{"formula": "Ca4SbTe2Cl", "sg": "I4/mmm, #139", "xc": "DFT-PBEsol", "formation enthalpy [eV/atom]": -1.60}
{"formula": "In2Ga2S3Se", "sg": "R3m, #160", "xc": "HSE06+D3(BJ)", "formation enthalpy [eV/atom]": -0.71}
{"formula": "PbGe3Si2N8", "sg": "R3m", "xc": "PET-OMat-S (machine-learned potential)", "formation enthalpy [eV/atom]": -0.04}
{"formula": "MgScAu2", "sg": "P63/mmc, #194", "xc": "DFT (LDA)", "formation enthalpy [eV/atom]": -0.77}
{"formula": "TaNi6In", "sg": "P4/mmm, #123", "xc": "DFT-PBEsol", "formation enthalpy [eV/atom]": -0.28}
{"formula": "NiHf", "sg": "P21/m, #11", "xc": "DFT-r2SCAN", "formation enthalpy [eV/atom]": -0.50, "experimental value": "NiHf (Cmcm): formation enthalpy -96.7 kJ/mol (by direct synthesis calorimetry)"}
{"formula": "V3SnC2", "sg": "P63/mmc, #194", "xc": "DFT-PBEsol", "formation enthalpy [eV/atom]": -0.47}
{"formula": "RaMgAsH", "sg": "P3m1, #156", "xc": "DFT-r2SCAN", "formation enthalpy [eV/atom]": -0.92}